Simulation summary

- tetragonal In₂AgAsS₂ [I4̄m2]: DFT (r2SCAN) formation energy from the elements -0.49 eV atom⁻¹
- MnPd19 [P4/mmm]: DFT (r2SCAN) maximum atomic magnetic moment μ_max 4.18 μ_B, Js 0.45 T, abs(P(EF)) 69 %, lowest energy among non-FM spin configurations, referenced to FM 58 meV per magnetic atom
- monoclinic Al₂Sr₃O₆ [P2₁]: hybrid DFT (HSE06) net spin moment 0.00 μB/atom
- rhombohedral CoSr₂TeO₆ [R3̄]: r2SCAN+U frequency of the lowest-lying optical mode 46 cm⁻¹
- monoclinic KTaO₈P₂ [P2₁/c]: DFT (r2SCAN) electronic dielectric constant 2.63, min ω_opt(Γ) 31 cm⁻¹, maximum zone-center phonon frequency with LO-TO splitting 1324 cm⁻¹
- tetragonal ordered Mg₁.₅Zn₀.₅Ag₃ [P4mm]: DFT (r2SCAN) atomic volume 17.3 Å3/atom
- PbPr2Se4 [I-42d]: r2SCAN+rVV10 mass per unit volume 7.24 g cm⁻³, E_hull (compound itself excluded from the hull) 19 meV atom⁻¹ [expt.: PbPr2Se4 (cubic, I-43d): density = 7.3531 g/cm³ (X-ray density)]
- hexagonal Be₂Nb [P6₃/mmc]: r2SCAN+rVV10 formation energy from the elements -0.21 eV atom⁻¹ [expt.: Be2Nb (Fd-3m): formation enthalpy = -61.09 kJ/mol, or -0.2111 eV/atom (298.15 K)]
- triclinic ordered Ga₁.₇₅Al₀.₂₅O₃ [P1̄]: DFT (r2SCAN) computed bandgap energy 3.23 eV
- BaPtIn2 [Cmcm]: the bands' velocities (r2SCAN, with PBEsol's spin-orbit correction) intraband plasma energy at the r2SCAN level 3.57 eV
- monoclinic Ru₂Bi₅O₁₂ [C2/m]: DFT (r2SCAN) atomic volume 14.4 Å3/atom
- ZrSnSe4 [P-3m1]: hybrid DFT (HSE06) computed bandgap energy 0.98 eV
- antifluorite Rb₂O: DFT (r2SCAN) formation energy from the elements -1.06 eV atom⁻¹ [expt.: formation enthalpy = -330 kJ/mol, or -1.14 eV/atom (antifluorite, 298 K)]
- Magnéli phase V₅O₉: r2SCAN, at 300 K with vibrations V(300 K) from r2SCAN with phonon contributions 10.07 Å3/atom [expt.: volume = 9.99 Å³/atom (diffraction)]
- tetragonal AuLaSb₂ [P4/nmm]: r2SCAN with spin-orbit coupling E_inv (r2SCAN, negative for inverted bands) -1.94 eV
- tau-boride Co₂₀Ti₃B₆: DFT (r2SCAN) elastic shear modulus 121 GPa, Young modulus 310 GPa